DFT results

Formula	Space group	System	measured	Functional	Remark	Result
GeN4O2Si2Ti	No. 1	-	-	SevenNet-l3i5 (machine-learned potential)	-	mean atomic volume 13.4 Å³/atom
CoNiCu	I4mm	(110) surface, 5.2 Å film	-	GGA-PBE	-	net magnetization 0.83 μB/atom
MoRe3S4Te4	No. 160	phosphorus incorporated on the sulfur sublattice (P_S) (next to 3 Re), substitution level 1/8	-	PET-OMat-S (machine-learned potential)	-	substitution energy 0.76 eV
NbPO5	P4/nmm	-	-	HSE	-	calculated widest DOS gap near the Fermi level EF 4.826 eV; calculated E_gap (HOMO-LUMO) 4.826 eV
Ge4Si3C	R3m	P substituting for Ge (site 2 of 4), 1 in 16	-	GGA-PBE	-	DOS within ~0.4 eV of EF 0.121 states/eV per atom
BiSbS3	R3m	sheet, 3 layers	-	PBE+D3(BJ)	doubtful	E_vac − E_VBM 5.71 eV
Au2O3 (gold(III) oxide)	No. 43	-	a = 10.52, b = 12.827, c = 3.838 Å (diffraction, on the paper's own axes), density 10.61 g/cm³	GGA-PBEsol	-	lattice constant a 10.47 angstrom; b 12.83 angstrom; c-axis length 3.922 angstrom; mass density 11.14 g/cm^3; mean nearest-neighbour (NN) spacing 1.982 angstrom; shortest interatomic distance 1.962 angstrom
α-lead(II) oxide	No. 129	ultrathin sheet, 1L	-	DFT-LDA	-	formation energy -1.16 eV/atom
AuTi	-	(110)-oriented slab, thickness of about 7 Å, with substitution of the outermost Au by Pt	-	r²SCAN	-	calculated band-gap energy 0.00 eV
Mg2O3Zn	No. 10	gold incorporated on the zinc sublattice (Au_Zn), substitution level 1/8	-	AM05	doubtful: it includes the strain energy of another functional's geometry	substitution energy 4.94 eV
C2NbSi	No. 160	neutral niobium-on-silicon antisite (Nb_Si), 28 atoms per supercell	-	GGA-PBE	-	DOS within ~0.4 eV of EF 0.401 states/eV per atom
(11-20) ordered Cd0.5Zn0.5S surface	No. 156	thickness t = 3.9 Å	-	HSE06+D3(BJ)	-	calculated band-gap energy 3.79 eV
CdCoGeNi	No. 99	-	-	GGA-PBEsol	-	frequency of the lowest Γ-point optical mode (negative values denote imaginary frequencies) 98.00 cm^-1
AlAs2In2P	No. 8	neutral arsenic-on-aluminum antisite (As_Al), pure-element reservoirs, 30-atom supercell	-	MACE-MPA-0 (machine-learned potential)	-	formation enthalpy 1.93 eV
BaBr6Th	No. 51	neutral bromine vacancy (V_Br) (7-fold site), 32 atoms per supercell	-	rVV10	doubtful: this method may have relaxed the cell to another structure than the given one	calculated widest DOS gap near the Fermi level EF 2.667 eV; calculated E_gap (HOMO-LUMO) 0.000 eV
(11-20) ordered Cd0.5Zn0.5Se0.5Te0.5 surface	No. 156	thickness t = 6.4 Å	-	GGA-PBEsol	-	surface energy 0.21 J m⁻²
ordered In0.5Al0.5P0.5Sb0.5	No. 156	-	-	GGA-PBEsol	-	frequency of the lowest Γ-point optical mode (negative values denote imaginary frequencies) 45.52 cm^-1
(1 0 0) AgLiSe surface	No. 4	thickness t = 4.1 Å	-	vdW-DF-cx	-	EA 2.57 eV
RuIr2VO8	Cmm2	-	-	GGA-PBE	-	lattice constant a 6.400 angstrom; b 6.417 angstrom; c-axis length 6.201 angstrom
As2MgSn	No. 160	tellurium incorporated on the arsenic sublattice (Te_As) (next to 3 Mg and 1 Sn), substitution level 1/14	-	PBE+D3(BJ)	doubtful: it includes the strain energy of another functional's geometry	substitution energy -0.42 eV
3C-silicon carbide	No. 216	-	bulk modulus 224 GPa (β (cubic))	GGA-PBE	-	compression modulus 212 GPa
spinel tin nitride	No. 227	neutral nitrogen vacancy (V_N), 28-atom host supercell, Sn-rich regime	-	WC	doubtful: it includes the strain energy of another functional's geometry	formation enthalpy 1.58 eV
ordered Sn0.75Si0.25C	No. 215	neutral carbon vacancy (V_C), 32 atoms per supercell	-	GGA-PBEsol	doubtful: the moment doesn't fit the electron count, so bands are partly filled on this k-mesh	M_tot per cell 0.665 μB; largest local magnetic moment (spin contribution) 0.093 μB
(0 0 1) Ni2PdSb4 surface	No. 12	thickness t = 15.9 Å	-	GGA-PBEsol	-	DOS within ~0.2 eV of EF 0.516 states/eV per atom
K2NiF4-type Ba2O4Zr	-	antimony incorporated on the zirconium sublattice (Sb_Zr), substitution level 1/5	-	GGA-PBEsol	-	lattice constant a 4.194 angstrom; c-axis length 13.43 angstrom; average bond length at the dopant site (6 nearest neighbors) 2.142 angstrom; change in average atomic volume 0.593 %
(1 1 0) Ag3Br2I surface	No. 139	thickness t = 11.6 Å	-	GGA-PBEsol	-	EA 4.35 eV
PbSi5Ge6	P3m1	Bi substituting for Ge (site 2 of 6), 1 in 18	-	GGA-PBE	-	lattice constant a 4.056 angstrom; c-axis length 20.31 angstrom; average bond length at the dopant site (4 nearest neighbors) 2.719 angstrom; change in average atomic volume 2.144 %
rock-salt YSe	Fm-3m	-	volume 23.19 Å³/atom (diffraction)	r²SCAN	-	mean atomic volume 23.8 Å³/atom
AlGaInP3	No. 8	neutral aluminum-on-phosphorus antisite (Al_P) (next to 2 Al, 1 Ga and 1 In), 36 atoms per supercell	-	DFT-LDA	-	calculated widest DOS gap near the Fermi level EF 0.647 eV; calculated E_gap (HOMO-LUMO) 0.000 eV
Al4As6Ga3P	No. 8	neutral arsenic-on-aluminum antisite (As_Al) (site 1 of 4), 42 atoms per supercell	-	GGA-PBEsol	-	mean outward relaxation of the nearest neighbours around the defect 0.124 angstrom; greatest distance moved by any host atom 0.132 angstrom
(10-10) L11 CuNi surface	No. 166	thickness t = 4.3 Å	-	GGA-PBEsol	-	DOS within ~0.2 eV of EF 1.166 states/eV per atom; spin polarisation of the electronic states near the Fermi level -61.69 %; largest local magnetic moment (spin contribution) 0.614 μB
(0 1 0) ordered Ga0.5Al0.5Sb surface	No. 8	thickness t = 8.4 Å	-	r²SCAN	-	work function Φ 4.65 eV